| Formula | Symmetry | expt. | Method | Result |
|---|---|---|---|---|
| scheelite-type lithium gadolinium fluoride | - | - | r2SCAN meta-GGA | calculated smallest direct gap 6.48 eV |
| double perovskite Cs2NaFeCl6 | Fm-3m | a = 10.34 Å (295 K, powder X-ray diffraction) | GGA-PBE | unit-cell parameter a 10.523 Å |